DFT results

Formula	Space group	Case	Method	Remark	Result	lab value
orthorhombic LiAuS	No. 70	neutral Li-site vacancy, 24-atom cell, from the pure elements	DFT (PBEsol)	doubtful: it includes the strain energy of another functional's geometry	energy of formation 2.79 eV	-
tetragonal ZnCdTe<sub>2</sub>(110) surface	No. 122	6.7 Å film	DFT (PBEsol)	-	surface formation energy 0.32 J/m2	-
orthorhombic TaNb<sub>2</sub>CN<sub>2</sub>(010) surface	No. 44	8.8 Å film	DFT (PBEsol)	-	mean nearest-neighbour distance 2.137 angstrom; geometric slab thickness excluding atomic radii 7.008 angstrom; shortest interatomic contact 2.052 angstrom	-
HfWN2	P-6m2	C substituting for N, 1 in 18	DFT (PBE)	-	unit-cell parameter a 2.969 angstrom; c-axis lattice parameter 5.744 angstrom; average bond length at the dopant site (7 nearest neighbors) 2.282 angstrom; relative change in mean atomic volume 0.112 %	-
Mg2AlIn	P2/m	-	DFT (PBEsol)	-	volume per atom 21.1 Å3/atom	-
trigonal ScGe<sub>2</sub>SbTe<sub>5</sub>	No. 156	-	rVV10	-	calculated maximum bandgap in the neighbourhood of the Fermi energy 0.419 eV; calculated HOMO-LUMO gap 0.419 eV	-
orthorhombic RuNiSi<sub>2</sub>	No. 31	-	mBJ	-	calculated HOMO-LUMO gap 0.024 eV	-
Fe<sub>2</sub>Co<sub>5</sub>	-	slab model of the (100) surface, about 8 Å thick ({310} on the underlying cubic axes), with Ti for the outermost Fe	DFT (PBE)	doubtful	magnetic moment per atom 1.28 μB/atom	-
15R-zinc(II) sulfide	-	-	hybrid DFT (HSE06)	-	calculated maximum bandgap in the neighbourhood of the Fermi energy 3.521 eV; calculated HOMO-LUMO gap 3.521 eV	ZnS (phase not stated): band gap 3.7 eV (298 K)
hexagonal trilithium antimonide	-	-	MACE-MPA-0+D3(BJ) (machine-learned potential)	-	volume per atom 18.2 Å3/atom	volume 19.88 Å³/atom (diffraction)
tetragonal LaBiOSe<sub>2</sub>	No. 129	-	PET-OMat-S (machine-learned potential)	-	volume per atom 25.7 Å3/atom	-
CsCl-type ScAg	-	Ta on the Sc site, 1 in 16	MACE-MPA-0 (machine-learned potential)	-	substitution energy E<sub>sub</sub> 2.08 eV	-
WMoN2	Pnnm	-	PET-OMAD-S (machine-learned potential)	-	lowest ω<sub>opt</sub>(Γ) (< 0 if imaginary) -150.9 1/cm	-
tetragonal Li<sub>2</sub>SrGeS<sub>4</sub>	No. 121	-	DFT (PBEsol)	-	ΔE<sub>f</sub> -1.28 eV per atom	-
trigonal In<sub>3</sub>P<sub>2</sub>As	No. 156	-	HSE03	-	calculated minimum direct energy gap 0.857 eV	-
MgCu2O3	Pmmn	(010) surface, 9.5 Å film	revPBE+D3(BJ)	-	electron work function 5.29 eV	-
HfSi2	Fddd	(100) surface, 6.3 Å film	DFT (PBEsol)	-	mean nearest-neighbour distance 2.551 angstrom; geometric slab thickness excluding atomic radii 4.903 angstrom; shortest interatomic contact 2.489 angstrom	-
orthorhombic In<sub>3</sub>Ga<sub>2</sub>As<sub>5</sub>	No. 44	-	PET-OMAD-S+D3(BJ) (machine-learned potential)	-	ΔE<sub>f</sub> -0.17 eV per atom	-
monoclinic W<sub>2</sub>S<sub>3</sub>Se	No. 8	2D form, 2 layers	DFT (PBEsol)	doubtful	ionization potential (IP) 4.82 eV	-
In2SeS	Pmn21	(100) surface, 6.1 Å film	PET-OMat-S (machine-learned potential)	-	surface formation energy 0.49 J/m2	-
rhombohedral Cd<sub>2</sub>NF	No. 166	-	DFT (PBEsol)	-	ΔE<sub>f</sub> -0.45 eV per atom	-
scheelite-type zirconium orthogermanate(001) surface	-	10.5 Å film	DFT (LDA)	-	ionization potential (IP) 7.79 eV	-
AlOCl	Pmmn	P substituting for O, 1 in 8	rev-vdW-DF2	-	total magnetic moment per cell 0.999 Bohr magnetons; maximum local spin moment 0.291 Bohr magnetons	-
monoclinic Sn<sub>2</sub>GeSi	No. 8	-	DFT (PBEsol)	-	lowest ω<sub>opt</sub>(Γ) (< 0 if imaginary) 39.24 1/cm	-
monoclinic Mg<sub>3</sub>ZnO<sub>4</sub>(010) surface	No. 12	4.5 Å film	DFT (PBEsol)	-	mean nearest-neighbour distance 2.027 angstrom; geometric slab thickness excluding atomic radii 2.938 angstrom; shortest interatomic contact 1.980 angstrom	-
tetragonal YCd<sub>4</sub>SbS<sub>2</sub>O<sub>2</sub>	No. 123	-	DFT (PBEsol)	-	density of electronic states g(E) within roughly 0.4 eV on either side of the Fermi level 0.169 states/eV per atom	-
tetragonal PtCoGeSi(110) surface	No. 99	7.0 Å film	DFT (PBEsol)	-	mean nearest-neighbour distance 2.349 angstrom; geometric slab thickness excluding atomic radii 4.926 angstrom; shortest interatomic contact 2.211 angstrom	-
rhombohedral Zn<sub>2</sub>SeTe	No. 160	-	DFT (PBE)	-	unit-cell parameter a 4.221 angstrom; c-axis lattice parameter 20.65 angstrom	-
rhombohedral HfSiC<sub>2</sub>	No. 160	neutral C-site vacancy (next to 3 Hf and 1 Si), 28-atom cell	RPBE	-	calculated maximum bandgap in the neighbourhood of the Fermi energy 0.433 eV; calculated HOMO-LUMO gap 0.345 eV	-
trigonal GaAl<sub>2</sub>AsSb<sub>2</sub>(11-20) surface	No. 156	4.3 Å film	LAK	doubtful: it includes the strain energy of another functional's geometry	surface formation energy 0.50 J/m2	-
tetragonal Mg<sub>2</sub>SnSiN<sub>4</sub>(100) surface	No. 82	9.4 Å film	hybrid DFT (HSE06)	-	calculated minimum direct energy gap 0.585 eV	-
monoclinic GaAl<sub>3</sub>As<sub>4</sub>	No. 8	-	DFT (LDA)	-	ΔE<sub>f</sub> -0.42 eV per atom	-